Computed values

Be2 O7 Si1 Y2 in C2/c / an estimate of Ce³⁺'s light (r²SCAN+U ΔSCF and a learned potential's force constants, scaled to measurement) (remark: in a strongly distorted host) / estimated Ce³⁺ 5d–4f photoluminescence (PL) energy: 3.03 eV
lanthanum cerium oxide LaCeO2 in P-4m2 / r²SCAN / magnetic moment per atom: 0.72 μB/atom
spinel MgSc2Se4 in Fd-3m / HSE / theoretical Eg^dir: 2.01 eV / bandgap calculated with spin–orbit coupling (SOC): 1.86 eV [measured: optical gap = 2.3 eV (a weak edge, below a stronger one near 2.8 eV, at 295 K, from a Tauc plot of absorption, on a powder), band gap = 2.3 eV (powder, optical absorption)]
Cs2PdSi5S12 in I4/mcm / r²SCAN / ΔEf: -0.93 eV per atom
ordered RuTe0.25Se1.75 in Pm / r²SCAN+rVV10 / atomic volume: 18.8 Å^3/atom
magnesium cobalt oxide Mg5Co2O8 in Immm / r²SCAN+U / rigidity modulus: 106 GPa / E-modulus: 259 GPa
titanium germanide TiGe in Pnma, (001) face / r²SCAN / surface energy per unit area: 1.33 J m-2
lead tin oxide PbSn3O8 in P2/m / r²SCAN+rVV10 / bulk modulus K: 194 GPa
intermetallic Ti3Co4Al8 in Fm-3m / r²SCAN / rigidity modulus: 115 GPa / E-modulus: 278 GPa
Al2 Cs1 Sb1 Te2 (001) in P-4m2, atoms: as cut / r²SCAN+rVV10 / semi-local DFT ionization potential (IP): 1.01 eV / electron affinity at the semilocal level: -0.42 eV
yttrium scandium sulfide YSc3S6 in Ia-3, point defect Mg_Sc / the study of a defect (r²SCAN, against HSE06's band edges) / mid-gap defect formation energy in the most favourable chemical-potential limit: 0.43 eV
intermetallic Ti6PdZn in F4132 / r²SCAN+rVV10 / density: 5.99 g/cm3 / energy relative to competing phases: 4 meV atom⁻¹ / cohesive energy (E_coh): 4.69 eV per atom / total density of states (TDOS) at EF: 1.05 per eV per atom
Ir3 Li3 Os5 Si8 Ti3 W5 (010) in Amm2 / r²SCAN / surface energy per unit area: 2.35 J m-2
ordered Hg0.2Cd0.8O in I4/m / r²SCAN / density: 9.12 g/cm3 / energy relative to competing phases: 46 meV atom⁻¹ / cohesive energy (E_coh): 2.94 eV per atom / total density of states (TDOS) at EF: 0.07 per eV per atom
CuCd3InS5 in P1 / r²SCAN / density: 4.76 g/cm3 / energy relative to competing phases: 13 meV atom⁻¹ / cohesive energy (E_coh): 3.15 eV per atom
strontium beryllium oxide Sr2BeO3 in C2/c / r²SCAN / atomic volume: 14.7 Å^3/atom